{"compound": "Al2 Bi1 P1(110) surface", "space_group": "I-42d, no. 122", "method": "r2SCAN+rVV10", "E_surf [J m⁻²]": 0.79}
{"compound": "Co1 Ni1 Si1(101) surface", "space_group": "Pnma, no. 62", "method": "r2SCAN", "E_surf [J m⁻²]": 2.10}
{"compound": "C2 Ca1(110) surface", "space_group": "I4/mmm, no. 139", "method": "r2SCAN", "E_surf [J m⁻²]": 0.46}
{"compound": "Cu5 Ge1", "space_group": "R32, no. 155", "method": "PBEsol", "bulk modulus K [GPa]": 156}
{"compound": "As1 Br2 Li5 Se4", "space_group": "Amm2, no. 38", "method": "a fit to the RPA's screening (on r2SCAN's bands)", "inverse screening length [Å⁻¹]": 1.15}
{"compound": "AlTaO4", "space_group": "C2/m", "method": "r2SCAN", "net spin moment [μB/atom]": 0.00}
{"compound": "Bi2 Se1 Te2", "space_group": "R-3m, no. 166", "measured": "thermal conductivity = 1.35 W/(m K) (in the basal plane, 300 K, less the electrons' part, lattice part), thermal conductivity = 1.56 W/(m K) (conductivity 0.85e4 S/m)", "method": "r2SCAN+rVV10", "κL along a at 300 K (BTE, r2SCAN) [W/m-K]": 2.45, "b-axis κl at T = 300 K obtained by solving the BTE with the r²SCAN functional [W/m-K]": 2.45, "κL along c at 300 K (r2SCAN-BTE) [W/m-K]": 0.74, "phonon mean free path at 50% cumulative lattice thermal conductivity at 300 K (BTE, r2SCAN) [nm]": 35.6, "isotropic average of the lattice thermal conductivity tensor at 300 K without isotopic disorder (phonon Boltzmann equation, r2SCAN meta-GGA) [W/m-K]": 1.89, "four-phonon contribution to the total scattering rate of heat-carrying phonons at 300 K (BTE, r2SCAN) [%]": 7.5}
{"compound": "Mo5 Ta6 Ti1", "space_group": "P4/mmm, no. 123", "system": "spin-orbit: if heavy", "method": "Eliashberg theory (on r2SCAN's linear response, with PBEsol's spin-orbit correction)", "ξ0 (clean limit) [nm]": 70.1, "relative width of the superconducting gap distribution on the Fermi surface in r2SCAN, with any spin-orbit coupling correction [%]": 40, "electron–phonon coupling constant times mean square phonon energy (r2SCAN, including any spin–orbit correction) [meV²]": 245}